{"compound": "CaMg2Ag4", "space_group": "#139", "method": "DFT-PBEsol", "cell volume per atom [Å^3/atom]": 19.7}
{"compound": "HfIrSn", "space_group": "#62", "method": "DFT-PBEsol", "cell volume per atom [Å^3/atom]": 18.9}
{"compound": "Ca3ScAu4", "space_group": "#123", "system": "-1.5% biaxial strain parallel to (001)", "method": "DFT-PBEsol", "cell volume per atom [Å^3/atom]": 21.4}
{"compound": "TiPt8", "space_group": "#139", "system": "-3% [110] uniaxial strain", "method": "GFN1-xTB (tight binding)", "strain-induced change in total energy [meV/atom]": 3.071, "axial stress under uniaxial loading (tensile positive) [GPa]": -1.948}
{"compound": "Ta5W4Mo", "space_group": "P4/mmm", "method": "PET-OMat-S (machine-learned potential)", "bulk modulus B0 [GPa]": 234}
{"compound": "Sc6Bi2SbTe3", "space_group": "#12", "system": "-4.5% biaxial strain in (001), no Poisson relaxation", "method": "MS1", "average DOS within approximately ±0.4 eV of the Fermi level [states/eV per atom]": 0.465}
{"compound": "BaTl2Se2O8", "space_group": "#166", "system": "sheared by +3.6% between the [0001] and [11-20] axes", "method": "DFT-HSE06", "calculated bandgap [eV]": 5.43}
{"compound": "C8H32N4O16P4", "space_group": "#82", "system": "at a pressure of 2 GPa", "method": "r²SCAN+D3(BJ)", "relative change in volume ΔV/V0 [%]": -8.267}
{"compound": "YMnSb2", "space_group": "#129", "method": "AM05", "calculated bandgap [eV]": 0.00}
{"compound": "Ta5MoCo4", "space_group": "#123", "method": "EAM (force field)", "elastic constant C44 [GPa]": 83.08, "Poisson's ratio (Voigt–Reuss–Hill average)": 0.391, "polycrystalline longitudinal sound velocity [km s⁻¹]": 4.027, "aggregate shear-wave velocity VS [km s⁻¹]": 1.702, "Debye temperature derived from elastic moduli [K]": 233.6}
{"compound": "MnFe2PtNi2", "space_group": "#99", "system": "+2% biaxial strain in (001), no Poisson relaxation", "method": "DFT-PBEsol", "remark": "doubtful", "total magnetic moment per atom [μB per atom]": 0.00}
{"compound": "Ru3Co2Rh3", "space_group": "Pmm2", "system": "at 2.5 GPa", "method": "DFT-PBEsol", "unit cell dimension a [angstrom]": 2.651, "cell parameter along the b axis [angstrom]": 4.170, "unit-cell parameter c [angstrom]": 9.108, "mass density [g/cc]": 12.03, "mean NN distance [angstrom]": 2.571, "distance from ruthenium to the closest atom in its first coordination shell [angstrom]": 2.549}
{"compound": "Ga8N4As3Sb", "space_group": "#156", "method": "PET-OMAD-S (machine-learned potential)", "heat of formation [eV atom⁻¹]": -0.06}
{"compound": "MgZnGe", "space_group": "#194", "method": "r²SCAN+SOC", "cell volume per atom [Å^3/atom]": 18.6}
{"compound": "orthorhombic lanthanum cuprate", "system": "+2% biaxial strain parallel to (001)", "method": "DFT-r2SCAN", "cell volume per atom [Å^3/atom]": 13.8, "measured": "unstrained La2CuO4 (Cmce): volume 13.58 Å³/atom (diffraction)"}
{"compound": "Sr2TeI2", "space_group": "#166", "method": "PBEsol+D3(BJ)", "ε(0)": 7.4}